Crystal; Space group; System; Method; Remark; Result; experiment
MoPt2; Immm; +1.6% biaxial strain in the (100) plane; MEAM (force field); -; min. optical phonon freq. at Γ (imag. as negative) 68.11 cm^-1; -
orthorhombic BaPtSbGe2; Fmm2; -; PET-OMAD-S (machine-learned potential); -; average volume per atom 23.1 A^3/atom; -
monoclinic ZrTaS4; Cm; -; rVV10; -; heat of formation -1.29 eV per atom; -
tetragonal potassium azide; I4/mcm; [100] axis strained uniaxially by -3%; HSE06; -; calculated VBM–CBM gap 5.53 eV; -
monoclinic W3Al2Si4; C2; -; PET-MAD-S 1.6 (machine-learned potential); -; min. optical phonon freq. at Γ (imag. as negative) 155.2 cm^-1; -
BaSrTe2O6; R-3; -; r2SCAN; -; calculated minimum direct energy gap 4.193 eV; -
monoclinic Ca2Ge3; C2/m; -; LDA; doubtful: it includes the strain energy of another functional's geometry; heat of formation -0.36 eV per atom; -
monoclinic Ba2CdIn2O6; C2/m; -; HISS; -; calculated VBM–CBM gap 3.32 eV; -
monoclinic GaAlS2Se; Cm; (100) biaxial strain, ε = +0.5%; HSE12; -; average volume per atom 23.4 A^3/atom; -
tetragonal HfPd2Ag; I4/mmm; -; HSE06; -; calculated VBM–CBM gap 0.00 eV; -
tetragonal YIn2AlN4; I-4; -; LDA; doubtful; directionally averaged hole effective mass (harmonic mean) 2.142 m_e; -
GaGeO3; P-31m; -3.6% uniaxial strain along [11-20], other dimensions held; HSE06+BSE; -; RI at 589 nm (incl. excitons) 1.942; -
orthorhombic W3Ag; Immm; -; PBEsol; -; bulk modulus B0 263 GPa; -
trigonal TlGa4AlP6; P3m1; -; HISS; -; "elastic stiffness coefficient c13 43.87 GPa; elastic stiffness coefficient c33 189.2 GPa; elastic stiffness coefficient c44 48.70 GPa; isotropic Poisson ratio (VRH) 0.246; speed of sound (longitudinal, polycrystalline) 5.981 km/s; transverse acoustic velocity vT in polycrystalline form 3.473 km/s"; -
orthorhombic titanium orthosilicate; Pnc2; -; PBEsol+U; -; calculated VBM–CBM gap 2.58 eV; -
orthorhombic Ba2Zn4AlGaPb2; Amm2; -; HSE06; -; average volume per atom 25.2 A^3/atom; -
tetragonal Ba4Zn3AgGe4; I-42m; -; PBEsol; -; bulk modulus B0 33 GPa; -
CaTiIr2Ge; I-4m2; -; PBEsol; -; "elastic stiffness coefficient c33 245.0 GPa; elastic stiffness coefficient c44 32.09 GPa; free-carrier plasma energy averaged over all directions 3.508 eV; Drude plasma frequency for light polarized in the basal plane 3.474 eV; ħω_p,c 3.574 eV; mean ρ0 × λ over crystal directions 14.56 10⁻¹⁶ Ω m²"; -
tetragonal Zr5Zn; P4/mmm; -; r2SCAN; -; heat of formation -0.07 eV per atom; -
rhombohedral ScGaAl2O6; R3m; -; PBEsol; -; heat of formation -2.83 eV per atom; -
tetragonal NiPt2Co; P4/mmm; -; HSE12; -; average volume per atom 13.8 A^3/atom; -
Hg2GeTe4; I-4; +3.38% shear strain between [001] and [100]; MACE-MPA-0+D3(BJ) (machine-learned potential); -; "strain energy per atom 2.094 meV per atom; shear stress 0.614 GPa"; -
monoclinic CsRb2Ir3S6; Cm; (001) biaxial strain, ε = -1%; DD-RSH-CAM; -; calculated VBM–CBM gap 2.74 eV; -
orthorhombic MgCd2Ir9; Imm2; -; HSE12; -; average volume per atom 14.6 A^3/atom; -
La2CoRh2Ni; C2/m; +0.8% uniaxial strain along [010]; r2SCAN; -; "longest Co–X distance (X = first-shell neighbor) 2.639 Å; strain averaged over the two transverse directions -0.294 %"; -
rhombohedral LaAgZn2; R-3m; -; PET-OMat-S (machine-learned potential); doubtful: it relaxed to a cell whose proportions differ from the given one's by over 8%; heat of formation -0.27 eV per atom; -
Sr2AuN; R3m; -; HSE06; -; calculated minimum direct energy gap 1.448 eV; -
cubic MgHfRuAu; F-43m; -; PET-MAD-S 1.6 (machine-learned potential); -; "elastic stiffness coefficient c11 133.0 GPa; elastic stiffness coefficient c12 144.0 GPa; elastic stiffness coefficient c44 53.69 GPa"; -
monoclinic Cu2Ga2GeO6; C2/m; at 9 GPa; PBEsol; -; min. optical phonon freq. at Γ (imag. as negative) 79.89 cm^-1; -
orthorhombic OsAs4; C2221; -; PBEsol; -; calculated VBM–CBM gap 0.32 eV; -
monoclinic CsTlIn2Br4; P2/m; -; PBEsol; -; average volume per atom 37.5 A^3/atom; -
1T-palladium diselenide; -; at 15 GPa; HSE06; -; average volume per atom 17.1 A^3/atom; PdSe2 (Pbca) at ambient pressure: volume = 21.20 Å³/atom (diffraction)